First-principles data

r2SCAN predicts that Cr2Cs3H9 (P63/mmc, No. 194) has an electric field gradient Vzz at Cr of -2.52 ×10²¹ V/m², a Cr-site field-gradient asymmetry parameter of 0.00, a magnitude of CQ(Cr) of 9.13 MHz and a highest-frequency Cr NQR line of 4.56 MHz.

r2SCAN+rVV10 gives AgTi2Te4 (P2/m) a formation energy per atom of -0.65 eV per atom.

r2SCAN with spin–orbit coupling gives Sn2Mg6Si (Immm, No. 71) a valence-band ΔSO of 0.34 eV, a SOC-induced valence-band spin splitting of 0.00 meV, a linear spin-splitting coefficient for holes of 0.00 eV Å, a spin splitting of the conduction band of 0.00 meV and a conduction band spin splitting parameter αc of 0.00 eV Å.

r2SCAN gives BiCu5La12 (Immm, No. 71) a Bi 6s electron count per atom (filled states) of 1.7, a DOS-weighted average of E − EF over occupied Bi 6s states of -11.00 eV, a Bi 6p electron count per atom (filled states) of 3.7 and a DOS-weighted average of E − EF over occupied Bi 6p states of -2.62 eV.

r2SCAN predicts that IrTa (P4/mmm, No. 123) has a formation energy per atom of -0.65 eV per atom.

As measured, Pr3InO (Pm-3m) has a volume of 24.73 Å³/atom (120 K, diffraction). r2SCAN predicts that Pr3InO (Pm-3m) has a mean atomic volume of 25.3 Å^3/atom.

r2SCAN gives GaFeMn (Pnma, No. 62) a formation energy per atom of -0.16 eV per atom.

r2SCAN+rVV10 shifted to the HSE06 gap predicts that COS (R3m, No. 160) has a lowest photon energy with direct absorption coefficient α_dir ≥ 1 μm⁻¹ of 6.07 eV, a theoretical absorption onset energy minus bandgap of 0.18 eV, a lowest photon energy with direct absorption coefficient α_dir ≥ 10 μm⁻¹ of 6.07 eV, a direct absorption coefficient at 589 nm of 0.00 per μm and an ideal PCE at 0.5 μm absorber thickness (direct transitions only) of 0.0 %.

HSE06 predicts that Nd2Pr2NBr2Cl3 (C2/m, No. 12) (remark: 4f levels left out) has a theoretical bandgap of 0.00 eV.

r2SCAN+rVV10 gives MnNi3Te8 (C2/m, No. 12) a formation energy per atom of -0.26 eV per atom.

r2SCAN+rVV10 gives Fr2P2S6 (Immm, No. 71) an electric field gradient Vzz at Fr of 10.1 ×10²¹ V/m², a Fr-site field-gradient asymmetry parameter of 0.64, an electric field gradient Vzz at P of -5.10 ×10²¹ V/m² and a P-site field-gradient asymmetry parameter of 0.46.

r2SCAN+U predicts that Ba2Cu2CmNbO8 (P4/mmm, No. 123) has an avg. Bader charge (Ba) of 1.59 e, an avg. Bader charge (Cu) of 1.10 e, an average Bader charge of Cm of 2.11 e, an avg. Bader charge (Nb) of 2.86 e and an avg. Bader charge (O) of -1.29 e.

r2SCAN predicts that MoNb4Ti4 (I4/mmm, No. 139) (remark: elastically unstable) has a D_calc of 7.03 g/cm^3.

r2SCAN predicts that Ba2NF (P-3m1, No. 164) has a ratio of bulk to shear moduli (K/G) of 2.36, a longitudinal speed of sound of 3.72 km s⁻¹, a sound velocity vT (shear mode) of 1.93 km s⁻¹, a Debye sound velocity vD of 2.16 km s⁻¹, a characteristic Debye temperature Θ of 229 K and an amorphous limit of the lattice thermal conductivity of 0.53 W/(m K).

r2SCAN predicts that CuIr4La2As3 (P-4m2, No. 115) has a La 5d electron count per atom (filled states) of 2.2, a DOS-weighted average of E − EF over occupied La 5d states of -3.15 eV, a La 4f electron count per atom (filled states) of 0.2, a DOS-weighted average of E − EF over occupied La 4f states of -2.13 eV, an Ir 5d electron count per atom (filled states) of 8.0 and a DOS-weighted average of E − EF over occupied Ir 5d states of -3.20 eV.

r2SCAN+U predicts that CoCuYBaO5 (P4/nmm, No. 129) has an electric field gradient Vzz at Cu of -10.1 ×10²¹ V/m², a Cu-site field-gradient asymmetry parameter of 0.00, a magnitude of CQ(Cu) of 53.6 MHz, a highest-frequency Cu NQR line of 26.8 MHz, an electric field gradient Vzz at Co of 19.6 ×10²¹ V/m² and a Co-site field-gradient asymmetry parameter of 0.00.

r2SCAN gives LaPt2In7 (I4/mmm) a La 5d partial density of states at the Fermi level per eV per La atom of 0.52, a La 4f partial density of states at the Fermi level per eV per La atom of 0.10, a Pt 5d partial density of states at the Fermi level per eV per Pt atom of 0.15, an In 5s partial density of states at the Fermi level per eV per In atom of 0.045 and an In 5p partial density of states at the Fermi level per eV per In atom of 0.24.

r2SCAN gives Pd7ZnAs2 (I4/mmm) a resistivity–mean free path product along the worst axis of 18.0 ×10⁻¹⁶ Ω m².

r2SCAN predicts that GaRu4Zr3 (P4/mmm, No. 123) has a Re(ε) at 633 nm of 11 and an imaginary part of the dielectric constant at a wavelength of 633 nm of 22.

r2SCAN+U shifted to the HSE06 gap predicts that Cr2MnF8 (I-42m, No. 121) has a lowest photon energy with direct absorption coefficient α_dir ≥ 1 μm⁻¹ of 4.58 eV, a theoretical absorption onset energy minus bandgap of 0.11 eV, a lowest photon energy with direct absorption coefficient α_dir ≥ 10 μm⁻¹ of 4.75 eV, a direct absorption coefficient at 589 nm of 0.00 per μm and an ideal PCE at 0.5 μm absorber thickness (direct transitions only) of 0.0 %.

r2SCAN+rVV10 gives Cs5Sb2I2 (Cmce) an I 5p electron count per atom (filled states) of 5.7 and a DOS-weighted average of E − EF over occupied I 5p states of -3.58 eV.

r2SCAN gives InV2Ti2 (I4/mmm, No. 139) a bare plasma frequency ωpl of 2.44 eV, a vF,rms of 2.01 ×10⁵ m/s, a ρ0λ product of 18.8 ×10⁻¹⁶ Ω m², a smallest intraband plasma frequency of 0.53 eV, a plasma frequency along the direction where it is highest of 2.96 eV and a product of bulk resistivity and mean free path (ρ0λ) along the optimal axis of 12.7 ×10⁻¹⁶ Ω m².

r2SCAN gives CeMnSi (P4/nmm) an avg. Bader vol. (Ce) of 24.2 Å^3, an avg. Bader vol. (Mn) of 14.0 Å^3 and an avg. Bader vol. (Si) of 24.8 Å^3.

r2SCAN+rVV10 gives ordered RbSbTe1.5S0.5 (P1, No. 1) a theoretical bandgap of 1.34 eV.

HSE06 predicts that Na4Y3BiO8 (R-3m) has a bandgap calculated with spin–orbit coupling (SOC) of 3.77 eV.

r2SCAN+U+rVV10 shifted to the HSE06 gap predicts that Cs2MoI2Cl4 (I4/mmm) has a theoretical absorption onset energy minus bandgap of 1.90 eV, a lowest photon energy with direct absorption coefficient α_dir ≥ 10 μm⁻¹ of 3.27 eV, a direct absorption coefficient at 589 nm of 0.14 per μm and an ideal PCE at 0.5 μm absorber thickness (direct transitions only) of 5.8 %.

r2SCAN gives CuCa (Pnma, No. 62) a resistivity–mean free path product along the worst axis of 23.9 ×10⁻¹⁶ Ω m².

r2SCAN predicts that ScNb3Fe8 (R3m) has a modulus of rigidity (G) of 92.9 GPa, a Young's modulus (Y) of 232 GPa, a transverse contraction ratio of 0.25, a D_calc of 7.69 g/cm^3, a B of 156 GPa and a universal elastic anisotropy index of 0.08.

r2SCAN predicts that La3SbO3 (C2/m) has a shortest La–O distance of 2.33 Å and a shortest La–Sb distance of 3.35 Å.

r2SCAN gives NiNb2 (I4/mcm, No. 140) a compression modulus of 203 GPa.

r2SCAN gives Ti8CN3 (C2/m, No. 12) a D_calc of 4.82 g/cm^3.

r2SCAN predicts that CoNiRa2S4 (P4mm, No. 99) has a Fermi-level DOS including spin-orbit effects of 0.29 per eV per atom.